Formula & Symmetry & System & Functional & Remark & Result & observed \\
\hline
rock-salt TiN & Fm-3m & (110) surface, 8.9 Å film & DFT (PBEsol) & - & density of states within about 0.2 eV of the Fermi energy 0.386 states/eV per atom & - \\
hexagonal TiP & P6$_3$/mmc, hexagonal & (11$\bar{2}$0) facet, 6.9 Å film & PET-OMat-S (machine-learned potential) & - & γ$_{surf}$ 1.6 J/m2 & - \\
tetragonal In$_2$GaP$_3$ & I$\bar{4}$m2, tetragonal & (1 0 0) facet, 8.2 Å film & HSE06@PBE & - & ionization potential (IP) 5.6 eV & - \\
monoclinic Al$_4$GeO$_8$ & C2/m, monoclinic & - & rigid-ion Morse (force field) & without LO-TO splitting & top zone-centre optical mode 954 1/cm & - \\
Li2ZnGeO4 & C2/m & (010) surface, 7.3 Å film & PBE+D3 & - & ionization potential (IP) 5.8 eV & - \\
MnW & Pm-3m & - & SCAN & doubtful: it includes the strain energy of another functional's geometry & ΔE$_{mix}$ vs. Im$\bar{3}$m W and Im$\bar{3}$m Mn 29.52 meV/atom & - \\
chalcopyrite AgInTe$_2$ & - & (1 1 0) facet, 6.8 Å film & HSE06@PBE & - & calculated band gap 1.6 eV & bulk AgInTe2 (I-42d): band gap = 0.99 eV (300 K, indirect, absorption) \\
CdGeBr$_2$Cl$_4$ & - & isolated sheet & r2SCAN meta-GGA & - & CBM depth below vacuum 5.1 eV & - \\
hexagonal Sc$_2$In & P6$_3$/mmc, hexagonal & (10$\bar{1}$0) facet, 4.3 Å film & DFT-LDA & - & vacuum work function 3.7 eV & - \\
W & - & - & spline MEAM (force field) & - & mean atomic volume 16 Å³/atom & volume = 15.85 Å³/atom (diffraction) \\
trigonal GaAlAs$_2$ & P3m1, trigonal & (11$\bar{2}$0) facet, 6.0 Å film & HSE06 hybrid DFT & - & ionization potential (IP) 5.8 eV & - \\
rhombohedral GaS & R$\bar{3}$m, rhombohedral & isolated sheet, 1 layer & PBE0+D3(BJ)-ATM & - & calculated lowest direct bandgap 4.319 eV & GaS (3-layer polytype, R-3m): band gap = 2.55 eV (film, room-temperature photoluminescence) \\
CdHgI4 & P-4m2 & Te substituting for I (next to 2 Cd), 25% Te & PBE+D3(BJ) & - & cell parameter a 4.156 Å; lattice parameter c 13.18 Å; avg. dopant–NN distance (2 neighbors) 2.820 Å; per-atom volume change ΔV/V$_0$ -5.834 % & - \\
monoclinic Cu$_4$BiAs$_3$S$_4$ & Pm, monoclinic & - & DFT (PBE) & doubtful: it includes the strain energy of another functional's geometry & ΔH$_f$ -0.1 eV atom⁻¹ & - \\
Ge3N4 & P31c & Si substituting for Ge (site 2 of 2), 1 in 12 & PBE+D3(BJ) & doubtful: it includes the strain energy of another functional's geometry & substitution energy E$_{sub}$ -2.4 eV & - \\
orthorhombic SnGeSi$_2$O$_8$ & Cmm2, orthorhombic & Ga$_{Si}$ center (site 1 of 2), 1 in 4 & DFT-LDA & - & calculated largest spacing between adjacent energy levels near the Fermi level 1.815 eV; calculated HOMO-LUMO gap 0.000 eV & - \\
orthorhombic ZnGe$_2$O$_5$ & Cmcm, orthorhombic & - & r2SCAN meta-GGA & - & mean atomic volume 11 Å³/atom & - \\
monoclinic ScInNb$_2$S$_4$Se$_4$ & Cm, monoclinic & isolated sheet, 1 layer & r2SCAN+rVV10 & - & energy of cleavage 0.3 J/m2 & - \\
monoclinic PbGe$_3$STe$_2$Se & Pm, monoclinic & - & DFT-LDA & doubtful: it includes the strain energy of another functional's geometry & formation energy referenced to the Pm phases of PbGe$_3$SSe$_3$ and PbGe$_3$STe$_3$ -7.675 meV/atom & - \\
tetragonal RuNiSi$_2$ & P4/mmm, tetragonal & - & DFT (PBE) & doubtful: it includes the strain energy of another functional's geometry & ΔH$_f$ -0.4 eV atom⁻¹ & - \\
PbGeO3 & C2/m & (001) surface, 6.7 Å film & DFT-LDA & doubtful: it includes the strain energy of another functional's geometry & γ$_{surf}$ 0.5 J/m2 & - \\
triclinic AlIn$_5$WO$_{12}$ & P1, triclinic & - & DFT (PBEsol) & doubtful: it includes the strain energy of another functional's geometry & formation energy referenced to the R$\bar{3}$ phases of In$_6$WO$_{12}$ and Al$_6$WO$_{12}$ 21.73 meV/atom & - \\
trigonal Sn$_2$Si$_4$C$_5$Ge & P3m1, trigonal & neutral V$_{Si}$ center (site 1 of 4), 36-atom cell, from the pure elements & DFT (PBE) & - & ΔE$_f$ -1.3 eV & - \\
monoclinic Ca$_8$SCl$_{15}$ & Cm, monoclinic & middle pair & MACE-MPA-0 (machine-learned potential) & doubtful: it includes the strain energy of another functional's geometry & pair interaction energy (negative = attractive) -0.903 eV & - \\
orthorhombic Sn$_2$Si$_9$Ge & Fmm2, orthorhombic & - & r2SCAN meta-GGA & - & bulk modulus B$_0$ 75 GPa & - \\
SiSn & P63/mmc & (0001) surface, 6.9 Å film, hydrogen-capped & TPSS & - & CBM depth below vacuum 3.9 eV & - \\
GeSi2C2Sn & P3m1 & neutral Sn vacancy, 24-atom cell, from the pure elements & r2SCAN meta-GGA & doubtful: it includes the strain energy of another functional's geometry & ΔE$_f$ 3.7 eV & - \\
monoclinic Sb$_8$Se$_5$S$_7$ & Pm, monoclinic & neutral H$_{i}$ center, 40-atom cell, from the pure elements & PET-OMAD-S+D3(BJ) (machine-learned potential) & - & ΔE$_f$ 0.3 eV & - \\
2H-WSe$_2$ & - & Bi$_{W}$ center, 1 in 8 & DFT-LDA & doubtful & net magnetic moment of the simulation cell (spin only) 0.000 Bohr magnetons; maximum atom-resolved spin moment 0.000 Bohr magnetons & - \\
Ru & - & thin (111)-oriented layer, about 11 Å thick, with Au for the outermost Ru & r2SCAN meta-GGA & - & density of states within about 0.2 eV of the Fermi energy 0.760 states/eV per atom & - \\
CoPtPdNi & P4mm & (110) surface, 5.6 Å film & DFT (PBE) & doubtful: it includes the strain energy of another functional's geometry & γ$_{surf}$ 2.2 J/m2 & - \\
MnP-type PdSn & - & - & SCAN & - & density of states within about 0.2 eV of the Fermi energy 0.221 states/eV per atom & - \\